| Formula | Symmetry | System | Method | Remark | Result | measured |
|---|---|---|---|---|---|---|
| Li2VGeO5 | P4/nmm, #129 | substitutional magnesium on the lithium site, Mg doping level: 12.5% | r2SCAN | - | net spin moment of the cell 5 μB; largest spin moment on one atom 1.091 μB | - |
| FeCoNi2 | P-3m1 | (11-20) surface, 3.7 Å film | PBEsol+DMFT | - | calculated band gap 0.00 eV | - |
| Ti3SiO8 | Pm, #6 | neutral vacant oxygen site (site 4 of 8), 24-atom host supercell | HLE16 | - | net spin moment of the cell 2.001 μB; largest spin moment on one atom 0.873 μB | - |
| PdTl2Cl6 | Fm-3m | - | PET-MAD-S 1.6 (machine-learned potential) | - | formation energy -0.94 eV/atom | - |
| ordered Mo0.5W0.5Ru2Ni2 | Amm2, #38 | - | PBEsol | - | volume 12.6 Å³/atom | - |
| rhombohedral lanthanum ferrite | - | - | WC | doubtful: it includes the strain energy of another functional's geometry | formation energy -2.54 eV/atom | LaFeO3 (Pnma): formation enthalpy -1374 kJ/mol (298 K) |
| ordered PbSe0.5Te0.5 | P4/nmm, #129 | - | PBEsol | - | volume 31.0 Å³/atom | - |
| VMo4Ir5 | P4/mmm, #123 | (1 1 0) surface plane, 5.8 Å slab | PBEsol | - | density of states within about 0.2 eV of the Fermi level 1.161 states/eV per atom | - |
| Ta4SnC2As | P-6m2, #187 | - | r2SCAN | - | formation energy -0.55 eV/atom | - |
| TiTaNbRh | P4mm, #99 | (1 1 0) surface plane, 4.5 Å slab | r2SCAN | - | density of states within about 0.2 eV of the Fermi level 1.020 states/eV per atom | - |
| NiAl3 | Pnma | Pt substituting for Ni, 1 in 8 | r2SCAN | - | density of states within about 0.4 eV of the Fermi level 0.265 states/eV per atom | - |
| InGa4Al2As7 | R3m, #160 | neutral antisite aluminum on the gallium sublattice (site 4 of 4), 42-atom host supercell | HSE06 | - | calculated widest gap near the Fermi level 1.142 eV; calculated gap between filled and empty levels 1.142 eV | - |
| MgZnAl | P31m, #157 | neutral vacant zinc site (next to 6 Al and 3 Mg), 27-atom cell, chemical potentials of the pure elements | LAK | doubtful: it includes the strain energy of another functional's geometry | formation energy 0.89 eV | - |
| In5N3As2 | R-3m, #166 | substitutional phosphorus on the nitrogen site (site 1 of 2), P doping level: 16.7% | LDA | - | density of states within about 0.4 eV of the Fermi level 0.290 states/eV per atom | - |
| PbSi4 | Imm2 | - | PBEsol | - | density of states within about 0.4 eV of the Fermi level 0.105 states/eV per atom | - |
| ZnTa2N4 | I41/amd, #141 | - | HISS | - | calculated widest gap near the Fermi level 1.636 eV; calculated gap between filled and empty levels 1.636 eV | - |
| TiSi2-type RuAl2 | - | - | PBEsol+DMFT | - | largest lasting moment of a d shell in the paramagnet 0.024 μB; largest instantaneous moment of a d shell 1.404 μB | - |
| Tl2PbHfSe4 | C2/c, #15 | neutral hafnium self-interstitial, 32-atom cell, chemical potentials of the pure elements | r2SCAN | - | formation energy 2.40 eV | - |
| CaCoNiGe2 | I-4m2 | (100) surface, 7.9 Å film | optB88-vdW | - | density of states within about 0.2 eV of the Fermi level 0.725 states/eV per atom; spin polarisation near the Fermi level -13.19 %; largest spin moment on one atom 0.624 μB | - |
| SnHfNb2S8 | P2/m, #10 | neutral vacant sulfur site (next to 1 Hf and 2 Nb), 24-atom cell, chemical potentials of the pure elements | PET-OMat-S (machine-learned potential) | doubtful: it includes the strain energy of another functional's geometry | formation energy 2.47 eV | - |
| Ca2PbSnO6 | P21/c | - | PBEsol | - | lowest optical phonon at the zone centre (negative if imaginary) 61.00 cm⁻¹ | - |
| RbO8 | C2/m, #12 | (1 0 0) surface plane, 14.0 Å slab | TM | - | density of states within about 0.2 eV of the Fermi level 0.395 states/eV per atom | - |
| Sn2SeSO10 | C2, #5 | - | r2SCAN | - | formation energy -1.31 eV/atom | - |
| TiC2O6 | P21/c | Zr substituting for Ti, 1 in 4 | HSE06 | - | lattice constant a 4.804 Å; lattice constant b 8.051 Å; lattice constant c 7.041 Å; mean distance from the doped site to its 6 nearest neighbours 2.058 Å; change in volume per atom 4.303 % | - |
| SrMgAu2Ge2 | P-3m1, #164 | (11-20) surface plane, 8.9 Å slab | TM | doubtful | density of states within about 0.2 eV of the Fermi level 0.512 states/eV per atom | - |
| TaNbC | P3m1 | V substituting for Nb, 16.7% V | optB88-vdW | - | density of states within about 0.4 eV of the Fermi level 0.413 states/eV per atom | - |
| RhPd6Pt2 | Immm | - | HSE06 | - | calculated band gap 0.00 eV | - |
| Na2LiRhH6 | Fm-3m, #225 | (1 1 0) surface plane, 7.6 Å slab | HSE06 | - | ionization potential 6.19 eV | - |
| Fe5Ga | C2/m, #12 | (0 1 0) surface plane, 8.0 Å slab | HSE06 | - | calculated band gap 0.00 eV | - |
| Pu2Ni2In | P4/mbm, #127 | - | MACE-MPA-0 (machine-learned potential) | not the ground state | volume 20.2 Å³/atom | - |
| yttrium monosilicide | Cmcm, #63 | - | r2SCAN | - | volume 21.8 Å³/atom | - |
| CaMg5Se6 | C2/m, #12 | (0 1 0) surface plane, 17.6 Å slab | HSE06 | - | mean distance to the nearest neighbour 2.658 Å; distance between the film's outermost nuclei 16.07 Å; shortest distance between two atoms 2.587 Å | - |